compound  space group  functional  result  measured
Os$_{2}$Si$_{3}$  P-4c2  r²SCAN  formation energy -0.41 eV per atom  Os2Si3 (Pbcn): formation enthalpy -49.5 kcal/mol (298 K)
SbOF  Pca2$_{1}$  r²SCAN  net magnetic moment 0.00 μB per atom  -
SnSiO$_{4}$  I4$_{1}$/amd  r²SCAN  formation energy -2.30 eV per atom  -
rhombohedral Al$_{4}$C$_{3}$  -  HSE06  volume 11.4 Å³ per atom  volume 11.42 Å³/atom (diffraction)